Calculations on RhB (I41md) with r2SCAN yield a volume of 10.2 Å³/atom.
With r2SCAN, we obtain for Ni3ZnAs2 (P6/mmm) a volume of 14.1 Å³/atom.
Calculations on La3Nb2Ge2 (P4/mmm) with r2SCAN yield a volume of 26.1 Å³/atom.
Calculations on GdRuO4 (Pca21) with r2SCAN yield a volume of 13.1 Å³/atom.
Calculations on LaF3 (Pnma) with r2SCAN yield a volume of 14.3 Å³/atom. Measurements on LaF3 (P-3c1) find a volume of 13.69 Å³/atom (diffraction).
Calculations on YMg3AsP2 (C2/m) with r2SCAN+rVV10 yield a volume of 21.0 Å³/atom.
Calculations on Sb4Si2Te3 (P-3m1) with r2SCAN+D4 yield a volume of 30.8 Å³/atom.
With r2SCAN+rVV10, we obtain for Ag22Cd14Zn8S9 (P-4m2) a volume of 18.9 Å³/atom.
Calculations on Ti2SiN4 (P21/c) with r2SCAN yield a volume of 11.3 Å³/atom.
Calculations on Ba3SrCa4Si4 (Pm) with r2SCAN yield a volume of 32.4 Å³/atom.
With r2SCAN, we obtain for Ti2Zn3Si (P4/mmm) a volume of 14.5 Å³/atom.
Calculations on ZnSiO3 (C2/c) with r2SCAN yield a volume of 10.7 Å³/atom. Experiment gives ZnSiO3 (Pbca) a volume of 10.91 Å³/atom (diffraction).
With r2SCAN+rVV10, we obtain for RuSF2 (P21/c) a volume of 14.2 Å³/atom.
Calculations on SbO(AsO4) (C2/c) (no spin) with r2SCAN+rVV10 yield a volume of 13.2 Å³/atom. Experiment gives SbO(AsO4) (P212121) a volume of 14.04 Å³/atom (diffraction).
With r2SCAN+rVV10, we obtain for Bi2SnTe5 (P4/mmm) a volume of 31.4 Å³/atom.
With r2SCAN, we obtain for Mn3Fe2Ge (P2/c) a volume of 12.6 Å³/atom.